DFT-PBE gives tetragonal Zr2Ti3N5 (No. 139) a cell volume per atom of 10.8 Å3/atom.

PET-MAD-S 1.6 (machine-learned potential) predicts that monoclinic TiTaNbN3 (No. 12) has a cell volume per atom of 10.3 Å3/atom.

PET-OMAD-S (machine-learned potential) gives rhombohedral Y2Sc2InN5 (No. 160) a cell volume per atom of 12.7 Å3/atom.

DFT (r2SCAN) gives tetragonal BiInO2Te (No. 107) a cell volume per atom of 19.2 Å3/atom.

DFT-PBEsol gives cubic MnCo (No. 221) (-3% biaxial strain in the (111) plane) a cell volume per atom of 10.7 Å3/atom.

PET-MAD-S 1.6 (machine-learned potential) predicts that epsilon-Ti2N (No. 136) has a cell volume per atom of 12.3 Å3/atom. Experiment gives Ti2N (P42/mnm) a volume of 12.37 Å³/atom (diffraction).

DFT-PBEsol gives NaCl-type InSe a cell volume per atom of 24.5 Å3/atom.

DFT-PBE predicts that Li6NBr3 (I4/m) has a cell volume per atom of 18.0 Å3/atom. Experimentally, Li6NBr3 (Fm-3m) has a volume of 17.59 Å³/atom (diffraction).

DFT-PBE predicts that monoclinic AlGaNAs (No. 7) has a cell volume per atom of 17.9 Å3/atom.

r²SCAN+SOC predicts that tetragonal SnSF2 (No. 123) has a cell volume per atom of 20.6 Å3/atom.

PET-OMat-S (machine-learned potential) gives Mn2SbAs (P-6m2) a cell volume per atom of 18.1 Å3/atom.

DFT-PBEsol predicts that cubic perovskite CsSnBr3 (+2.4% biaxial strain in the (111) plane) has a cell volume per atom of 38.7 Å3/atom.

optB88-vdW predicts that monoclinic Cd3STe2 (No. 8) (at 2 GPa) has a cell volume per atom of 31.4 Å3/atom.

DFT-PBEsol gives orthorhombic Zr4SiC (No. 74) (+0.8% biaxial strain in the (001) plane) a cell volume per atom of 19.7 Å3/atom.

MACE-MPA-0 (machine-learned potential) predicts that trigonal KAlGeO4 (No. 159) has a cell volume per atom of 16.1 Å3/atom.

rev-vdW-DF2 gives trigonal GaGe2BiSe5 (No. 156) a cell volume per atom of 24.4 Å3/atom.